Computed values

Ti$_{6}$Sr$_{2}$O$_{11}$N$_{2}$ (space group C2/m, #12) | r2SCANh | theoretical band gap: 2.75 eV
wurtzite GaP | G0W0 with spin-orbit coupling | theoretical band gap: 2.34 eV [experiment: GaP (wurtzite, P63mc): band gap 2.13 eV (nanostructure, 4 K)]
Al$_{3}$Ca$_{3}$N$_{5}$ (space group P$\bar{1}$, #2) | GW (G₀W₀@r2SCAN) | theoretical band gap: 4.31 eV
Zn$_{2}$TeS (space group Cm, #8) | G0W0 with spin-orbit coupling | theoretical band gap: 2.29 eV [experiment: ZnS0.5Te0.5 (alloy): band gap 2.36 eV]
Cd$_{2}$Pd$_{6}$H (space group Fm$\bar{3}$m, #225) | r2SCAN | theoretical band gap: 0.00 eV
RuMgO$_{4}$ (space group P2/c, #13) | HSE06 | theoretical band gap: 1.37 eV
ZnTi$_{2}$N MAX phase | r2SCAN | theoretical band gap: 0.00 eV
Ga$_{4}$GeS$_{4}$ (space group Pa$\bar{3}$, #205) | HSE06 | theoretical band gap: 2.87 eV
WYN$_{3}$ (space group C2/c, #15) | HSE06+D3 | theoretical band gap: 3.53 eV
MgAl2S4 (space group R-3m) | HSE06+D3 | theoretical band gap: 2.94 eV [experiment: MgAl2S4 (Pnma): optical gap 4.33 eV (at 13 K, by optical absorption, on a single crystal)]
Al$_{2}$Ge$_{2}$O$_{7}$ (space group C2/c, #15) | DD-r2SCANH with spin-orbit coupling | theoretical band gap: 7.67 eV
CuGa5S8 (space group C2) | HSE06 | theoretical band gap: 2.09 eV [experiment: CuGa5S8 (amorphous): band gap 2.0 eV (film, spray pyrolysis)]
Ti$_{7}$MgLa$_{10}$O$_{30}$ (space group P3, #143) | G0W0 with spin-orbit coupling | theoretical band gap: 4.52 eV
AlIn$_{2}$P$_{3}$ (space group I$\bar{4}$m2, #119) | an optimally tuned hybrid with spin-orbit coupling | theoretical band gap: 2.18 eV
SnSc$_{4}$S$_{2}$ (space group Pnma, #62), spin polarisation off | r2SCAN | theoretical band gap: 0.00 eV
Sb$_{2}$S$_{3}$ (space group P2$_{1}$/c, #14) | HSE06 | theoretical band gap: 2.22 eV [experiment: Sb2S3 (orthorhombic, Pnma): band gap 1.72 eV (298 K, direct)]
NaClO4 (space group Pnma) | r2SCAN | theoretical band gap: 6.38 eV
Zr$_{4}$AsTe$_{5}$ (space group C2/m, #12) | r2SCAN+rVV10 | theoretical band gap: 0.00 eV
InLa$_{2}$ (space group P6$_{3}$/mmc, #194) | PBEsol | theoretical band gap: 0.00 eV
Ge$_{2}$Te$_{3}$ (space group C2, #5) | HSE06+D3 | theoretical band gap: 1.10 eV
Tc$_{2}$Co$_{2}$CaO$_{8}$ (space group Imm2, #44) | r2SCAN+U | theoretical band gap: 0.28 eV
ZnMg$_{2}$O$_{3}$ (space group Immm, #71) | HSE06 | theoretical band gap: 4.81 eV
Rb$_{2}$Te$_{3}$O$_{7}$ (space group P$\bar{1}$, #2) | HSE06 | theoretical band gap: 4.42 eV
AlZn$_{2}$AgS$_{4}$ (space group I$\bar{4}$2m, #121) | HSE06 | theoretical band gap: 3.04 eV
rock-salt InN (space group Fm$\bar{3}$m, #225) | r2SCAN | theoretical band gap: 0.44 eV [experiment: InN (wurtzite, P63mc): band gap 0.7 eV (298 K, approximate)]
ZrDy$_{2}$N$_{3}$ (space group P$\bar{3}$m1, #164) | r2SCAN (remark: 4f levels left out) | theoretical band gap: 0.00 eV
Cd$_{2}$AsI (space group I$\bar{4}$2d, #122) | HSE06 | theoretical band gap: 1.49 eV
Al$_{2}$BiNdO$_{6}$ (space group R3, #146) | HSE06 (remark: 4f levels left out) | theoretical band gap: 4.34 eV
CaSrO$_{2}$ (space group P4/mmm, #123) | r2SCAN0 | theoretical band gap: 6.02 eV
Cu2SiS3 (space group Cmc21) | r2SCAN | theoretical band gap: 1.54 eV [experiment: Cu2SiS3 (phase not stated): band gap 2.56 eV]
Y3GaO6 (space group Cmc21) | DD-RSH-CAM with spin-orbit coupling | theoretical band gap: 6.83 eV [experiment: band gap 5.49 eV (powder, UV-visible absorption)]
Ti$_{2}$NCl$_{2}$ (space group P$\bar{3}$m1, #164) | rev-vdW-DF2 | theoretical band gap: 0.00 eV